Within r²SCAN, the (112) surface of TaCo2B2 in I4/mmm (no spin) is found to have a WF of 5.0 eV.
Within r²SCAN, Sr2Rh in Fm-3m is found to have an incompressibility of 34 GPa.
Within r²SCAN+U, triclinic GeV3O9 in P-1 is found to have a largest atom-resolved magnetic moment of 0.66 μB, a saturation magnetisation μ_0M_s of 0.00 T and an energy advantage of parallel spin alignment over the best alternative arrangement of -2 meV per magnetic atom.
Within r²SCAN, tetragonal LiBeAsO4 in I-4 is found to have a total magnetic moment per atom of 0.0 Bohr magnetons per atom.
cubic Li2AgSb in F-43m was studied in r²SCAN, where its incompressibility equals 50 GPa.
Within HSE, kusachiite (bismuth cuprate) is found to have a theoretical smallest valence-to-conduction band separation at the same k-point of 3.32 eV, a ρ of 8.45 g/cc and a decomposition energy (negative if stable) of -26 meV/atom. In the lab, Bi2CuO4 (P4/ncc) shows a density of 8.64 g/cm³ (kusachiite, X-ray density).
monoclinic Ag3Ga(PO4)2 in C2/m was studied in G0W0 from r²SCAN (with r²SCAN's spin-orbit coupling added), where its theoretical spin-orbit-corrected G0W0 minimum direct gap equals 3.91 eV and its theoretical Eg,dir − Eg (G0W0+SOC) equals 0.19 eV.
Within r²SCAN, cubic ZrAgIn in F-43m is found to have an atomic volume of 23 A^3/atom.
Within r²SCAN+U, monoclinic Mg4VO5 in C2/m is found to have a ΔHf of -2.9 eV/atom.
tetragonal MnTl3 in P42/mnm was studied in r²SCAN, where its ρ equals 10.39 g/cc, its decomposition energy (negative if stable) equals 154 meV/atom, its cohesive energy (E_coh) equals 2.22 eV/atom and its N(EF) equals 0.54 per eV per atom.
Within r²SCAN, the (111) surface of CaPd3O4 in Pm-3n is found to have a surface formation energy of 1.6 J/m2.
Within r²SCAN, triclinic InGa2AlO6 in P-1 is found to have an atomic volume of 11 A^3/atom.
hexagonal Zr3Al3C5 in P63/mmc was studied in r²SCAN, where its shear modulus equals 166 GPa and its elastic modulus (E) equals 392 GPa. Experimentally, it has a shear modulus of 157 GPa (ceramic) and a Young's modulus of 374 GPa (ceramic).
tetragonal Mn2RhPb in I-4m2 was studied in GGA-PBEsol, where its atomic volume equals 15 A^3/atom.
Within r²SCAN, hexagonal Zr5CuSn3 in P63/mcm is found to have an incompressibility of 117 GPa.
tetragonal NaAgF4 in I4/mcm was studied in an optimally tuned hybrid (PBE-based, with a spin-orbit correction), where its theoretical band gap indirectness (E_dir − Eg) from the optimally tuned hybrid equals 0.11 eV.
Within r²SCAN, the (100) surface plane of monoclinic Sb2(SO3)2(SO4) in C2/c is found to have a VBM depth below vacuum of 7.4 eV.
tetragonal ZrAgIn2 in P4/mmm was studied in r²SCAN, where its ΔHf equals -0.3 eV/atom.
Within r²SCAN, the orthorhombic Ti3Bi(010) surface in Cmcm is found to have a surface formation energy of 0.9 J/m2.
Within r²SCAN, hexagonal Fe6Al2B in P-62m is found to have an incompressibility of 153 GPa.
filled skutterudite CeRu4Sb12 was studied in r²SCAN, where its incompressibility equals 103 GPa. As measured, it has a bulk modulus of 96.6 GPa (filled skutterudite, single crystal, 4.2 K, ultrasonic phase comparison).
cubic Ti2CrPd in Fm-3m was studied in r²SCAN, where its incompressibility equals 177 GPa.
The (10-17) surface of RbBiSe2 in R-3m was studied in r²SCAN+rVV10, where its surface formation energy equals 0.4 J/m2.
Within r²SCAN, monoclinic Ca2P2Se6 in P21/c is found to have an atomic volume of 25 A^3/atom. When Ca2P2Se6 (P21/c) is measured, the volume is 24.90 Å³/atom (diffraction).